crystal, symmetry, system, functional, remark, calculated energy gap [eV], measured
orthorhombic ordered Hg0.75Zn0.25Se, "Amm2, no. 38", -, PBEsol+U, -, 0.00, -
tetragonal NiCo4Ir3, "P4mm, no. 99", -, PBEsol+DMFT, -, 0.00, -
orthorhombic Cu5Pt3, "Cmmm, no. 65", -, r²SCAN, -, 0.00, -
monoclinic BClBrI, "P21/m, no. 11", (010)-plane biaxial strain: -1%, r²SCAN, -, 3.77, -
monoclinic Nb2PtS4Se2, "C2/m, no. 12", (010)-plane biaxial strain: -1.2%, SOGGA11, -, 0.00, -
monoclinic GaAgSe2O8, "C2/m, no. 12", under uniaxial strain of +2.4% in the [001] direction, HSE12s, -, 3.78, -
monoclinic SnAsO4F, "C2/m, no. 12", -, r²SCAN, -, 3.02, -
tetragonal AuSr2LiO4, "P4/mmm, no. 123", (001)-plane biaxial strain: -1%, HSE06, -, 2.95, -
CaMnO3, Cmcm, -, vdW-DF2, -, 0.63, CaMnO3 (Pnma): band gap = 1.55 eV (onset of optical conductivity)
trigonal ZrW3S7Te, "P3m1, no. 156", -, GFN1-xTB (tight binding), doubtful: it relaxed to a cell whose proportions differ from the given one's by over 8%, 0.23, -
Cu6SbVTe8, P-4m2, -, HSE06, -, 0.00, -
orthorhombic VTe3, "Cmcm, no. 63", pressure: 2 GPa, rev-vdW-DF2, -, 0.00, -
orthorhombic Ag3Pt5, "Amm2, no. 38", (001)-plane biaxial strain: +0.5%, HSE06, -, 0.00, -
tetragonal CdBa2Se2F2, "P-4m2, no. 115", -, mBJ, -, 3.17, -
trigonal Rh8HfMg3, "P3m1, no. 156", -, PBEsol, -, 0.00, -
hexagonal Au3Co2Ti3, "P-62m, no. 189", strained +3.38% in shear between [11-20] and [0001], WC, -, 0.00, -
Cu2ZnSnS2Se2, C2, -, HSE06, -, 0.92, -
orthorhombic HfCaN2, "Imma, no. 74", P-1 configuration, HSE06, doubtful, 0.25, -
tetragonal Pt3Fe, "P4/mmm, no. 123", -, HISS, -, 0.00, -
trigonal Tl2NiF6, "P-3m1, no. 164", -, HSE06, -, 1.95, -
cubic Co4MgCa, "F-43m, no. 216", -, PBEsol+SOC, -, 0.00, -
cubic GaPdNb6, "Pm-3, no. 200", -, LDA, -, 0.00, -
monoclinic TaBiBa2O6, -, under uniaxial strain of -0.75% in the [001] direction, evGW0@PBEsol, -, 3.65, "TaBiBa2O6 (R-3): band gap = 3.2 eV (film, 40 nm, optical absorption)"
rhombohedral boron nitride, -, strained +4.5% in shear between [1-100] and [11-20], HSE06, -, 5.17, "unstrained BN (3-layer polytype, R3m): optical gap = 5.95 eV (8 K, micro-photoluminescence)"
tetragonal SnAuCu, "I4/mmm, no. 139", "[100] axis strained by +3.6%, remaining dimensions unchanged", PBEsol, -, 0.00, -
tetragonal TiAlAgSe4, "I-4, no. 82", cell parameters taken from AgAlSnSe4, PBEsol+DMFT, -, 1.11, -
tetragonal PdPt2Ni2Ru, "I-4m2, no. 119", -, PBEsol, -, 0.00, -
tetragonal sodium tellurate(VI), "I4/mmm, no. 139", -, HSE06, -, 2.78, -
orthorhombic Al3Pt5, "Pbam, no. 55", -, LDA, -, 0.00, -
rhombohedral Al3InSb2As2, "R3m, no. 160", "(0001) plane strained biaxially by -2.25%, remaining dimensions unchanged", r²SCANh, -, 0.67, -
tetragonal Al3Fe4Mn, "P4/mmm, no. 123", under uniaxial strain of -2% in the [001] direction, HISS, doubtful: it relaxed to a cell whose proportions differ from the given one's by over 8%, 0.00, -
monoclinic AuSr2AsO6, "C2/m, no. 12", "(010) plane strained biaxially by +1.5%, remaining dimensions unchanged", HSE06, -, 3.17, -